Simulation summary

With DFT-PBEsol, we obtain for Al5GaP6 in P31m a formation energy of -0.5 eV/atom.

Calculations on W3MoTeSe7 in Pm with PBE+D3(BJ) yield a lattice constant a of 5.980 Å, a lattice constant b of 3.298 Å, a lattice constant c of 12.77 Å, a density of 8.761 g/cm³, a mean distance to the nearest neighbour of 2.558 Å and a β of the conventional cell of 92.19 °.

Calculations on CsCl-type CsBr in Pm-3m, cubic with PET-MAD-S 1.6 (machine-learned potential) yield a volume of 40 Å³/atom.

With MACE-MPA-0 (machine-learned potential), we obtain for NbZr2SiO8 in P-4m2 a formation energy of -2.8 eV/atom.

With PET-OMat-S (machine-learned potential), we obtain for SrPdZnGe2 (strontium palladium zinc germanide) in I-4m2, tetragonal (+3% strain along [100], no Poisson relaxation) an energy relative to the unstrained cell of 5.721 meV/atom and a uniaxial stress, positive in tension of 2.995 GPa.

Calculations on Al3BAs4 in P-43m, cubic with r2SCAN+D4 yield a lowest optical phonon at the zone centre (negative if imaginary) of 113.1 cm⁻¹ and a mean electronic relative permittivity of 9.336.

When unstrained Ni0.75Au0.25 (alloy, Fm-3m) is measured, the saturation moment per atom is 0.32 μB (quenched solid solution, from saturation magnetisation extrapolated to 0 K). With DFT (LDA), we obtain for the Ni-Au compound Ni3Au in R-3m, rhombohedral ([1-100]–[11-20] shear strain: +1.5%) a net magnetic moment of 0.4 μB/atom.

Calculations on Pd3Ag3Sn2 in Pmm2 with DFT (LDA) yield a density of states within about 0.2 eV of the Fermi level of 0.417 states/eV per atom.

With DFT-PBE, we obtain for the Mg-Cd compound Mg3Cd5 in P3m1, trigonal a density of states within about 0.2 eV of the Fermi level of 0.343 states/eV per atom.

Measurements on TiMgO3 (R-3) find a density of 3.85 g/cm³ and a = 5.054, c = 13.905 Å (geikielite, powder, 298 K, after cooling from 890 C, X-ray diffraction). With DFT-PBE, we obtain for ilmenite-type TiMgO3 a density of 3.788 g/cm³, a mean distance to the nearest neighbour of 1.915 Å, a lattice constant a of 5.100 Å, a lattice constant c of 14.03 Å and a mean distance from the Mg site to its 6 nearest neighbours of 2.123 Å.

Experiment gives CuCrO2 (R-3m) a volume of 10.91 Å³/atom (diffraction). Calculations on CuCrO2 (copper chromium oxide) in C2/m, monoclinic with DFT-r2SCAN yield a volume of 11 Å³/atom.

With TPSS, we obtain for Be2ZnF6 (beryllium zinc fluoride) in C222, orthorhombic a hole mass (harmonic mean over directions) of 3.673 m_e.

With MACE-MPA-0 (machine-learned potential), we obtain for In2GaAlN4 (indium gallium aluminum nitride) in P3m1, trigonal a volume of 14 Å³/atom.

Experimentally, unstrained ScN (Fm-3m) has a volume of 10.94 Å³/atom (diffraction). Calculations on rock-salt ScN in Fm-3m, cubic (-0.75% equibiaxial strain in (001)) with DFT-PBE yield a volume of 11 Å³/atom.

With PBE+D3, we obtain for GeSi3C6 in Cm (+2.4% biaxial strain in the (010) plane, other dimensions held) a density of states within about 0.2 eV of the Fermi level of 0.137 states/eV per atom.

With DFT-PBE, we obtain for a nanosheet of AuHO2 (remark: doubtful) a lattice constant a of 3.085 Å.

Calculations on NaBiS2 (sodium bismuth sulfide) in R-3m, rhombohedral with DFT-PBE yield a formation energy of -0.8 eV/atom.

With GFN1-xTB (tight binding), we obtain for a sheet of NbW2S6 a density of states within about 0.2 eV of the Fermi level of 0.633 states/eV per atom.

Calculations on Cu2GaInO4 (copper gallium indium oxide) in P-3m1, trigonal with rSCAN yield a computed band gap of 0.7 eV.

With DFT-PBE, we obtain for Ba2PtAuAs2 (barium platinum gold arsenide) in P-6m2, hexagonal a lattice constant a of 4.460 Å, a lattice constant c of 9.516 Å, a density of 8.273 g/cm³, a mean distance to the nearest neighbour of 2.864 Å, a shortest distance from Pt to its first shell of neighbours of 2.575 Å and a longest distance from Pt to its first shell of neighbours of 2.575 Å.

With PBE0@PBE, we obtain for Al2AsP in P-4m2, tetragonal (uniaxially strained by -1.5% along [001]) a computed band gap of 2.5 eV.

Calculations on Zr2MoN3 (zirconium molybdenum nitride) in I4/mmm, tetragonal with DFT-PBEsol yield a density of 7.915 g/cm³, a mean distance to the nearest neighbour of 2.186 Å, a lattice constant a of 3.161 Å, a lattice constant c of 13.46 Å and a mean distance from the Mo site to its 6 nearest neighbours of 2.248 Å.

With DFT-PBE, we obtain for MgHg3S3Se in Pm (+2% biaxial strain in the (001) plane) a volume of 27 Å³/atom.

With revPBE, we obtain for tetragonal WSi2 in I4/mmm, tetragonal (-1.5% equibiaxial strain in (100)) a lowest optical phonon at the zone centre (negative if imaginary) of 258.4 cm⁻¹.